DFT results

Ni3Sn4 [C2/m] by optB88-vdW -> elastic constant C33 155 GPa, elastic constant C44 57.4 GPa, elastic constant C66 45.0 GPa
Rb2Cu2TiS4 [P42/mcm, no. 132] by AM05 -> cell length a 5.554 Å, lattice constant c 13.281 Å [expt.: a = 5.605, c = 13.154 Å (153 K, X-ray diffraction)]
Ba2ZnV2O8 [P21/c, no. 14] by optB88-vdW -> cell length a 7.914 Å, lattice parameter b 16.199 Å, lattice constant c 6.192 Å, β angle 90.40 °
ScNi2 [Fd-3m, no. 227] by PET-OMat (a learned potential that was trained on PBE), at its own relaxed structure and not DFT's -> formation energy per atom -0.52 eV atom⁻¹ [expt.: formation enthalpy = -129 kJ/mol (give or take 0.024, by direct synthesis calorimetry)]
BaMn2As2 [I4/mmm, no. 139] by PBE+U -> calculated minimum direct energy gap 0.82 eV
AlB2-type NbB2 by PBE0 -> formation energy per atom -0.81 eV atom⁻¹ [expt.: formation enthalpy = -251 kJ/mol]
As2O5 [P212121, no. 19] by revPBE+D3 -> calculated minimum direct energy gap 1.88 eV
Na2MoO4 [Fd-3m, no. 227] by r2SCAN+D3 -> formation energy per atom -2.26 eV atom⁻¹ [expt.: formation enthalpy = -368 kcal/mol, or -2.28 eV/atom (298 K)]
hexagonal CdS by HSEsol -> compression modulus 65 GPa [expt.: bulk modulus = 62 GPa]
alpha-BeSO4 by r2SCANh -> formation energy per atom -2.00 eV atom⁻¹ [expt.: formation enthalpy = -1205.2 kJ/mol (alpha)]
LiCuVO4 [Imma] by DFT-HSE06 -> formation energy per atom -1.93 eV atom⁻¹
Mg3Sb2 [P-3m1, no. 164], at the r2SCAN+rVV10 geometry by DD-r2SCANH with spin-orbit coupling -> calculated band-gap energy 0.78 eV [expt.: band gap = 0.82 eV (0 K)]
monoclinic Cu2GeS3 by RPBE -> polycrystalline shear modulus G 31.7 GPa, tensile modulus (isotropic) 81.2 GPa, Poisson coefficient ν in the isotropic approximation 0.282, elastic constant C11 116 GPa, elastic constant C12 39.8 GPa, elastic constant C13 32.6 GPa
B3 BeTe, using the r²SCAN-relaxed structure by QSGW -> calculated band-gap energy 3.57 eV [expt.: band gap = 2.8 eV (indirect)]
beta-FeB, using the r²SCAN-relaxed structure by RPA -> formation energy per atom -0.24 eV atom⁻¹ [expt.: formation enthalpy = -71.13 kJ/mol (298 K)]
MnBr2 [P-3m1, no. 164] by BEEF-vdW -> site-resolved spin magnetic moment of Mn 4.48 μB [expt.: ordered moment = 5 μB (CdI2 type, for Mn)]